Simulation summary

| formula | symmetry | system | method | remark | result | experiment |
|---|---|---|---|---|---|---|
| InTl$_{2}$Co$_{4}$Mn | #47 | - | HSE06 | doubtful: the cell isn't fully relaxed | density of electronic states g(E) within roughly 0.2 eV on either side of the Fermi level 0.277 states/eV per atom; spin polarization near E$_{F}$ -16.48 %; largest on-site spin moment 4.292 μB | - |
| Ga$_{3}$InBAs$_{5}$ | #160 | - | MACE-MPA-0 (machine-learned potential) | - | C44 24.52 GPa; Poisson's ratio from the Hill-averaged bulk and shear moduli 0.306; calculated Vickers hardness (empirical relation) 4.333 GPa; isotropic aggregate V$_{P}$ 4.479 km/s; transverse wave speed c$_{T}$ in a polycrystalline solid 2.366 km/s; Debye temperature from elastic wave velocities 277.0 K | - |
| AlFe$_{2}$La$_{2}$SiC | #8 | - | PET-OMat-S (machine-learned potential) | - | transverse wave speed c$_{T}$ in a polycrystalline solid 2.693 km/s; Debye temperature from elastic wave velocities 338.2 K | - |
| chalcopyrite-type CuPN$_{2}$ | - | -1.2% [001] uniaxial strain | HISS | - | calculated lowest direct band-gap energy E$_{dir}$ 4.389 eV | - |
| Ta$_{2}$YGe$_{2}$ | #139 | - | r2SCAN | - | ħω_p (directional average) 4.116 eV; intraband plasma energy for polarisation parallel to the basal plane 4.725 eV; c-axis Drude plasma frequency 2.484 eV; direction-averaged resistivity scaling figure of merit (ρ$_{0λ}$) 20.19 10⁻¹⁶ Ω m²; ρλ figure of merit for basal-plane transport 16.18 10⁻¹⁶ Ω m²; ρλ product along [001] 39.99 10⁻¹⁶ Ω m² | - |
| InPd$_{2}$W | #123 | - | PBEsol | - | bulk modulus B 189 GPa | - |
| AlGaZn | #216 | - | HSE06 | - | C44 27.81 GPa; Poisson's ratio from the Hill-averaged bulk and shear moduli 0.363; isotropic aggregate V$_{P}$ 4.242 km/s; transverse wave speed c$_{T}$ in a polycrystalline solid 1.966 km/s; Debye temperature from elastic wave velocities 251.0 K | - |
| InLi$_{5}$O$_{4}$ | #10 | - | PBEsol | - | calculated band gap 3.3 eV | - |
| HfRb$_{2}$Br$_{4}$I$_{2}$ | #12 | - | r2SCAN | doubtful | effective mass of electrons 1.53 m_0 | - |
| Au$_{3}$K$_{3}$P$_{2}$ | #166 | - | r2SCAN+D4 | - | volume per atom 26 A^3/atom | - |
| Al$_{2}$Ga$_{2}$BAs$_{5}$ | #160 | +1% isotropic strain within the (10-10) plane | r2SCAN+rVV10 | - | E(ε) − E(0) 2.246 meV per atom; ⟨σ$_{∥}$⟩ (tension positive) 1.702 GPa | - |
| Sn$_{3}$HfS$_{3}$Se$_{5}$ | #156 | - | HSE06+D3(BJ) | - | E$_{f}$ -0.8 eV per atom | - |
| Tl$_{2}$LaRbBr$_{6}$ | #146 | - | PBEsol | - | static relative permittivity 9 | - |
| LaAlIn2O6 | R-3 | - | r2SCAN | - | calculated band gap 3.1 eV | - |
| Al$_{2}$InSe$_{3}$ | #12 | - | r2SCAN+D3(BJ) | without LO-TO splitting | top zone-centre optical mode 446 1/cm | - |
| AgCsSiC | #40 | - | r2SCAN+D3(BJ) | doubtful: it relaxed to a cell whose proportions differ from the given one's by over 8% | hole conductivity effective mass (directional harmonic mean) 1.612 m_0; Γ-point frequency of the computational cell's topmost phonon branch 1221 1/cm; formation energy referenced to the P42/mmc phases of CsAgC$_{2}$ and CsAgSi$_{2}$ 253.4 meV per atom | - |
| PbSnSeTe | #26 | - | rVV10 | - | E$_{f}$ -0.4 eV per atom | - |
| Mg3NiO4 | Pm-3m | +3% uniaxial strain along [110] | rigid-ion Morse (force field) | - | volume per atom 10 A^3/atom | - |
| AuPbSnI$_{7}$ | #1 | - | SG4 | - | volume per atom 37 A^3/atom | - |
| LuCsSTe | #160 | in the CsLaSTe lattice | r2SCAN | - | lowest q = 0 optical phonon frequency ν$_{opt}$ (minus sign if imaginary) 39.27 1/cm; one-third of the trace of the high-frequency dielectric tensor 5.051; orientationally averaged refractive index in the long-wavelength limit 2.248; birefringence n$_{∥}$ − n$_{⊥}$ relative to the optic axis -0.282 | - |
| CuRu$_{2}$Mo$_{3}$ | #123 | - | PBEsol | - | C33 354.9 GPa; C44 152.7 GPa; ħω_p (directional average) 7.236 eV; intraband plasma energy for polarisation parallel to the basal plane 8.094 eV; c-axis Drude plasma frequency 5.105 eV; direction-averaged resistivity scaling figure of merit (ρ$_{0λ}$) 5.552 10⁻¹⁶ Ω m² | - |
| fcc Ir | Fm-3m | +1.6% biaxial strain in the (111) plane | r2SCAN | - | density of electronic states g(E) within roughly 0.2 eV on either side of the Fermi level 0.930 states/eV per atom; average Fermi velocity 7.783 10⁵ m/s; ħω_p (directional average) 10.56 eV; intraband plasma energy for polarisation parallel to the basal plane 10.58 eV; c-axis Drude plasma frequency 10.54 eV; direction-averaged resistivity scaling figure of merit (ρ$_{0λ}$) 3.783 10⁻¹⁶ Ω m² | Ir (Fm-3m): product of resistivity and mean free path = 3.8 10⁻¹⁶ Ω m² (film, 295 K, by Fuchs' model, Fuchs-Sondheimer fit of resistivity against thickness) |
| Pd$_{3}$Ta | #166 | - | AM05 | - | calculated band gap 0.0 eV | - |
| VZrN$_{2}$ | #51 | in the ZrTiN$_{2}$ lattice | HSE06 | - | calculated band gap 0.0 eV | - |